## AuAl (P2_1/m), +1.5% axial strain along [001] at fixed cross-section
PBEsol results
calculated bandgap: 0.00 eV
experiment: unstrained AuAl (monoclinic B31, P21/m): band gap 0 eV (metallic, no gap)

## CoPd2NiGe8 (C2)
HSE06 results
calculated bandgap: 0.00 eV

## ScTiCu4Ga2 (P4/mmm)
PBEsol results
calculated bandgap: 0.00 eV

## orthorhombic NiGe (Pnma), +1% biaxial strain in the (001) plane
LDA results
calculated bandgap: 0.00 eV

## Mg3CrN4 (C2/m)
HSE06 results
calculated bandgap: 2.28 eV

## Fe2Co3Ga (C2/m)
PBEsol results
calculated bandgap: 0.00 eV

## Nb4SiC3 MAX phase, in the unit cell of Nb4GaC3
r²SCAN results
calculated bandgap: 0.00 eV

## BiSeI (P2_1/m)
HSE06+D3 results
calculated bandgap: 1.92 eV
experiment: BiSeI (Pnma): optical gap 1.29 eV (roughly, at an unstated temperature, by diffuse reflectance, on a single crystal)

## PdNb2Te6 (C2/m), -3% uniaxial strain along [010]
HSE06 results
calculated bandgap: 0.00 eV

## InGaB2N4 (I-42m)
DD-r2SCANH results
calculated bandgap: 3.67 eV

## Sr3TiFe2O9 (P4/mmm), +1.6% uniaxial deformation along [110]
TASK results
calculated bandgap: 0.00 eV

## FePdNi4 (C2/m)
r²SCAN results
calculated bandgap: 0.00 eV

## Sr3AsClBr2 (P4/mmm)
HSE06 results
calculated bandgap: 2.32 eV

## TlH2N (P2_1/m), ε_biax = +0.5% in the (001) plane
mBJ results
calculated bandgap: 1.41 eV

## Ga2Se2Te (I4_1md)
DD-PBE0 results
calculated bandgap: 2.60 eV

## Hf3ZrO8 (P-4m2), ε_biax = -2% in the (001) plane
HSE06@PBE results
calculated bandgap: 6.48 eV

## CdS (R3m)
BEEF-vdW results
calculated bandgap: 1.15 eV
experiment: CdS (phase not stated): band gap 2.43 eV (298 K, direct, bulk value)

## SiSb4S7 (P-3m1)
HSE06 results
calculated bandgap: 0.67 eV

## Ag2ZnSiS4 (Pc), +1.5% uniaxial strain along [001], other dimensions held
GLLB-SC results
calculated bandgap: 3.20 eV
experiment: unstrained Ag2ZnSiS4 (Pc): optical gap 3.28 eV

## CsCl-type CoSi (Pm-3m), -1.6% uniaxial deformation along [001]
PBEsol results
calculated bandgap: 0.00 eV

## CoPtNiSi3 (Pmm2), -3.6% uniaxial deformation along [100]
HSE06 results
calculated bandgap: 0.00 eV

## V3Mo5 (P4/mmm)
AM05 results
calculated bandgap: 0.00 eV

## V3Te2Se2 (C2/m), alternating spin-up and spin-down (010) planes
HSE06 results
calculated bandgap: 0.00 eV

## Ba2GeSe4 (P2_1/m), ε_biax = +1% in the (100) plane
BEEF-vdW results
calculated bandgap: 1.62 eV